BaMn₃O₄ (space group Pmn2₁) / r2SCAN+U / largest atomic moment 3.98 μB / magnetisation 0.47 T / lead of parallel spins over the best other order -104 meV per magnetic atom
K₄Na₂Ir₂O₇ (space group C2/m) / r2SCAN / largest atomic moment 1.03 μB / magnetisation 0.00 T / lead of parallel spins over the best other order -122 meV per magnetic atom
LiAg₃F₆ (space group R-3) / r2SCAN (remark: the magnetic order is undecided) / largest atomic moment 0.87 μB / magnetisation 0.18 T / lead of parallel spins over the best other order 1 meV per magnetic atom
Ti₄VAlTe₂ (space group I4/mcm) / r2SCAN / largest atomic moment 1.41 μB / magnetisation 0.00 T / size of the spin polarisation at Fermi level 0.0 % / lead of parallel spins over the best other order -28 meV per magnetic atom
NaLaCrOsO₆ (space group P2₁) / r2SCAN+U / largest atomic moment 2.20 μB / magnetisation 0.00 T / lead of parallel spins over the best other order -183 meV per magnetic atom
MnAg₄ (space group P-3m1) / r2SCAN / largest atomic moment 4.19 μB / magnetisation 0.00 T / size of the spin polarisation at Fermi level 0.0 % / lead of parallel spins over the best other order -120 meV per magnetic atom
perovskite LiEuH₃ / r2SCAN / largest atomic moment 6.76 μB / magnetisation 1.58 T / lead of parallel spins over the best other order 26 meV per magnetic atom
WCl3 (space group R-3) / r2SCAN+rVV10 / largest atomic moment 1.47 μB / magnetisation 0.00 T / lead of parallel spins over the best other order -206 meV per magnetic atom
Sr₂Co₂O₅ (space group C2) / r2SCAN+U / largest atomic moment 2.71 μB / magnetisation 0.00 T / lead of parallel spins over the best other order -38 meV per magnetic atom [experimental value: SrCoO2.5 (Ima2): ordered moment = 3.12 μB (for Co, give or take 0.13, the larger of two, on the octahedral site, at 10 K, by neutron diffraction, on a powder)]
Fe₂VO₄ (vanadium ferrite) (space group Imm2) / r2SCAN / largest atomic moment 3.61 μB / magnetisation 0.32 T / lead of parallel spins over the best other order -225 meV per magnetic atom [experimental value: Fe2VO4 (spinel, Fd-3m): saturation moment per atom = 0.103 μB (4.2 K)]
FeCl₃ (ferric chloride) (space group R-3) / PBE / largest atomic moment 3.77 μB / magnetisation 0.00 T / lead of parallel spins over the best other order -45 meV per magnetic atom [experimental value: ordered moment = 4.3 μB (for Fe, 4.2 K)]
RbNiCrF₆ (space group Imma) / r2SCAN (remark: the magnetic order is undecided) / largest atomic moment 2.37 μB / magnetisation 0.09 T / lead of parallel spins over the best other order -11 meV per magnetic atom